According to PBEsol, hexagonal Ga2InMn9 (P-62m) (remark: doubtful) has an energy of formation of 0.1 eV per atom.
According to PBE+D4, tetragonal Cu2AuAsS4 (P-42m) has a density of states within about 0.4 eV of the Fermi level of 0.477 states/eV per atom.
At the PBEsol level, Bi2Te3-type In2Te3 shows a density of states within about 0.2 eV of the Fermi level of 0.306 states/eV per atom.
At the PBEsol level, orthorhombic TlCsP2S6(1 0 0) surface (Imm2) (10.6 Å thin film) shows a calculated band gap of 1.6 eV.
At the PBE level, orthorhombic Si2CSn (Pmn21) shows a bulk modulus of 100 GPa.
At the PBEsol level, a two-dimensional (2D) nanosheet of MoSTe (remark: doubtful) shows an ionization potential of 5.9 eV.
According to PBEsol, aluminum substituting for silicon (Al_Si) in monoclinic ordered Ge0.5Si0.5O2 (C2) (Al doping level: 12.5%) has a net spin moment of the cell of 1 μB and a largest spin moment on one atom of 0.175 μB.
At the LAK level, rhombohedral Au5As (R32) shows a density of states within about 0.4 eV of the Fermi level of 0.304 states/eV per atom.
According to PBE, ilmenite-type MgSiO3(11-20) surface (4.8 Å thin film) has an ionization potential of 6.6 eV.
According to PBEsol, orthorhombic Sn2Mn3V2Ta (Amm2) has a density of states within about 0.4 eV of the Fermi level of 0.961 states/eV per atom, a spin polarisation near the Fermi level of 9.65 %, a largest spin moment on one atom of 1.783 μB and an energy of mixing from V3Mn3Sn2 and Ta3Mn3Sn2 in the P-6m2 structure of -0.084 meV/atom.
According to PBE+D3(BJ), carbon substituting for arsenic (C_As) in cubic AlAs (1 in every 16 substituted) (remark: doubtful: it includes the strain energy of another functional's geometry) has a substitution energy of 1.8 eV.
At the PBEsol level, the (0001) surface of beta-Sn3N4 (P63/m) (6.9 Å film) (remark: doubtful: the cells may differ in a second way, such as a distortion that only some of them made, so their differences needn't come from the stated change) shows a mean distance to the nearest neighbour of 2.063 Å, a distance between the film's outermost nuclei of 7.353 Å and a shortest distance between two atoms of 2.047 Å.
At the HSE06 level, bismuth substituting for lead (Bi_Pb) in a sheet of PbI2 (1 in every 12 substituted) shows an electron affinity of 3.8 eV.
According to PBE0@PBE, a neutral Al-on-Ga antisite in GaAl3O6 (R3) (40-atom cell) has a calculated widest gap near the Fermi level of 7.898 eV and a calculated gap between filled and empty levels of 7.898 eV. Experimentally, GaAl3O6 (alloy, R-3c) has a band gap of 7.88 eV (film, XPS energy-loss onset).
At the SevenNet-l3i5 (machine-learned potential) level, Ti3CN2 (P-3m1) shows a volume of 10 Å³ per atom.
According to LAK, tetragonal ordered Hf0.5Zr0.5O2 (I41/a) (remark: doubtful: it includes the strain energy of another functional's geometry) has an energy of formation of -3.8 eV per atom.